Rb5Cl4I (I4/mmm), (110) surface, 10.1 Å film | r2SCAN+rVV10 | electron affinity: 1.1 eV
ordered In0.75Al0.25Sb (No. 5), neutral vacant Al site (VAl), 48-site supercell | DFT (r2SCAN) | mean outward shift of the defect site's first shell of neighbours: -0.262 Å | largest shift of a host atom: 0.337 Å
pyrite-type palladium diselenide, Ga replacing Pd (GaPd), site fraction 1/8 | r2SCAN+SOC | substitution energy: 0.2 eV
Ga7PAs5Sb (No. 8), neutral Ga on the As site (GaAs) (site 3 of 5), 42-site supercell | TASK | theoretical widest gap near the Fermi level: 1.130 eV | theoretical gap between filled and empty levels: 0.000 eV
K2ScTlI6 (No. 146), neutral Tl on the I site (TlI) (site 1 of 2), 30-site supercell | DFT (r2SCAN) | theoretical widest gap near the Fermi level: 1.905 eV | theoretical gap between filled and empty levels: 0.000 eV
(010) Cu2HgGeS3Se surface (No. 8), 11.7-Å-thick slab | hybrid DFT (HSE06) | theoretical smallest direct gap: 1.628 eV
ordered Ga0.25Al0.75N (No. 9), Ge replacing Ga (GeGa), site fraction 1/4 | rev-vdW-DF2 | theoretical widest gap near the Fermi level: 3.132 eV | theoretical gap between filled and empty levels: 0.000 eV [lab value: Ga0.25Al0.75N (alloy, wurtzite, P63mc): band gap = 5.25 eV (film, 300 K, deep-UV photoluminescence)]
Ag2ZnGeSe4 (No. 42) | hybrid DFT (HSE06) | theoretical band gap: 0.8 eV
In4HgTe3 (No. 13), neutral vacant In site (VIn) (next to 2 Hg and 4 Te), 32-site supercell | hybrid DFT (HSE06) | density of states within about 0.4 eV of the Fermi level: 0.314 states/eV per atom
(010) Zr2NiS4 surface (No. 8), 7.3-Å-thick slab | hybrid DFT (HSE06) | ionization potential: 5.3 eV
(001) MoSi2O6 surface (No. 15), 9.7-Å-thick slab | vdW-DF-cx | ionization potential: 7.0 eV
MnV4PtC2 (No. 71) | MACE-MPA-0 (machine-learned potential) (remark: doubtful: the cell and its end members may not have kept one structure) | energy of mixing from V5PtC2 and Mn5PtC2 in the Immm structure: -1.681 meV/atom
ordered W0.6Mo0.4S2 (No. 8), sheet, 2-layer-thick film | HSE06+D3(BJ) (remark: doubtful) | electron affinity: 4.0 eV
Cs2MoOCl5 (I4mm), (100) surface, 3.6 Å film | hybrid DFT (HSE06) | theoretical band gap: 2.9 eV
BaPt4In6 (No. 187), Ga replacing In (GaIn) (12-fold site), site fraction 1/18 | optB88-vdW (remark: doubtful: it includes the strain energy of another functional's geometry) | substitution energy: 0.0 eV
Hf3S5Te (No. 157), sheet, 2-layer-thick film | rVV10 | cleavage energy: 0.4 J/m2